Simulation summary

- GeMnO3 in R-3, on the lattice of GeTiO3: r2SCAN largest atomic spin magnetic moment 2.891 μ_B [experimental value: unstrained GeMnO3 (orthorhombic, Pbca): ordered moment = 4.37 μB (for Mn, 1.1 K, Mn I site)]
- AgCoAsO4 in P21/c: PBE+U largest atomic spin magnetic moment 2.710 μ_B
- BaSrCo₄O₈ in Imm2, no. 44: r2SCAN largest atomic spin magnetic moment 2.730 μ_B
- La₂RuAlO₆ in P4/mmm, no. 123: PBEsol (remark: doubtful) largest atomic spin magnetic moment 0.206 μ_B
- Ni₂Cu₉As₃ in Amm2, no. 38: PBE largest atomic spin magnetic moment 0.000 μ_B
- manganese(II,III) oxide in Fd3̄m, no. 227, under 8 GPa: r2SCAN+rVV10 largest atomic spin magnetic moment 4.158 μ_B [experimental value: Mn3O4 (hausmannite, I41/amd) at ambient pressure: ordered moment = 3.05 μB (for Mn, 29 K, octahedral B site)]
- Ca₄Fe₆ReO₁₆ in Fmm2, no. 42: PBE+U largest atomic spin magnetic moment 4.210 μ_B
- CoZnMn4O8 in F-43m: r2SCAN largest atomic spin magnetic moment 3.880 μ_B
- A-site-ordered spinel CuInCr₄S₈: LDA largest atomic spin magnetic moment 2.679 μ_B [experimental value: ordered moment = 2.54 μB (A-site ordered spinel (breathing pyrochlore), for Cr, 2 K, powder neutron diffraction)]
- TlCoRhF₆ in P4₂nm, no. 102: PBE+U largest atomic spin magnetic moment 2.790 μ_B
- spinel manganese gallate: PBEsol largest atomic spin magnetic moment 4.358 μ_B [experimental value: ordered moment = 3.6 μB (cubic, for Mn, 4.2 K)]
- NiSn₃O₂F₁₀ in C2/m, no. 12: r2SCAN largest atomic spin magnetic moment 1.810 μ_B